tetragonal BeGaAlSe₄ [I4̄, No. 82], -0.8% biaxial strain in the (001) plane by r²SCAN+D3(BJ) -> volume 22 Å³/atom
Mg2Cu3S4Te [R3m] by MACE-MPA-0 (machine-learned potential) -> volume 22 Å³/atom
tetragonal Y₃Cu₂Ag [P4/mmm, No. 123] by r²SCAN+D3(BJ)+SOC -> volume 21 Å³/atom
CaAuSi [P4/nmm] by GAM -> volume 22 Å³/atom
Hf3SSe5 [R3] by r²SCAN+D3(BJ) -> volume 25 Å³/atom
CsTlSnF6 [P312] by PBEsol -> volume 23 Å³/atom
orthorhombic GaAl₂SbAs₂ [Imm2, No. 44] by LDA -> volume 24 Å³/atom
tetragonal Na₂HgSiS₄ [I4̄2m, No. 121], -1.5% uniaxial strain along [110] by LDA -> volume 23 Å³/atom
triclinic Mg₅ZnS₂Se₂Te₂ [P1, No. 1] by HSE06 -> volume 27 Å³/atom
monoclinic Li₂In₂S₃Se [C2, No. 5] by HSE06 -> volume 24 Å³/atom
orthorhombic Au₄InSn₃ [Pmm2, No. 25] by PET-MAD-S 1.6 (machine-learned potential) -> volume 23 Å³/atom
Ga2AsP [P-4m2], 3 + 3 superlattice by PBEsol -> volume 21 Å³/atom
α-divanadium pentoxide [Pmmn, No. 59], +4.5% uniaxial strain along [010] by r2SCAN -> volume 13 Å³/atom; vs observed: unstrained V2O5 (Pmmn): volume = 12.91 Å³/atom (diffraction)
trigonal InAl₃N₃P [P3m1, No. 156] by r2SCAN -> volume 14 Å³/atom
trigonal BaMg₅P₄ [P3̄m1, No. 164], +1.5% uniaxial strain along [1-100] by MACE-MPA-0 (machine-learned potential) -> volume 22 Å³/atom
rhombohedral Cd₃Zn₄Se₇ [R3m, No. 160] by Stillinger-Weber (force field) -> volume 25 Å³/atom
orthorhombic Rb₂AuCl [Cmcm, No. 63] by r2SCAN -> volume 37 Å³/atom
Sc2SbTe [P4/mmm] by OFR2 -> volume 25 Å³/atom
orthorhombic Pb₂SnS₃ [Imm2, No. 44] by optB86b-vdW -> volume 26 Å³/atom
tetragonal Li₄Mg₂ZnCdAs₄ [I4̄2m, No. 121] by r2SCAN -> volume 19 Å³/atom
Ag4AuSn [C2] by r²SCAN+SOC -> volume 18 Å³/atom
rhombohedral CNH₆F [R3m, No. 160], +1% biaxial strain in the (0001) plane by r²SCAN+D3(BJ) -> volume 8 Å³/atom
KRb2VO4 [I-42m], at 2.5 GPa by PET-OMat-S (machine-learned potential) -> volume 20 Å³/atom
orthorhombic NaAlPoTe [Ima2, No. 46] by SCAN+rVV10 -> volume 29 Å³/atom
VPt [P4/mmm], +2% uniaxial strain along [001] by HSE06 -> volume 14 Å³/atom; vs observed: unstrained VPt (P4/mmm): volume = 14.08 Å³/atom (diffraction)
Cd2B [P-3m1] by SevenNet-0 (machine-learned potential) (remark: doubtful: it relaxed to a cell whose proportions differ from the given one's by over 8%) -> volume 17 Å³/atom
rhombohedral CoRh₃O₈ [R3̄m, No. 166] by rVV10 (remark: doubtful) -> volume 11 Å³/atom
monoclinic HfZrNiS₄ [Cm, No. 8] by PET-OMat-S+D3(BJ) (machine-learned potential) -> volume 18 Å³/atom
cubic La₆Sn₂ON [Fm3̄m, No. 225] by PBEsol -> volume 25 Å³/atom
tetragonal MgWPd₆ [P4/mmm, No. 123] by EAM (force field) -> volume 16 Å³/atom
hexagonal HfBe₂ [P6/mmm, No. 191] by r2SCAN -> volume 13 Å³/atom
cubic NbV₃C₄ [Pm3̄m, No. 221] by PET-OMAD-S (machine-learned potential) -> volume 9 Å³/atom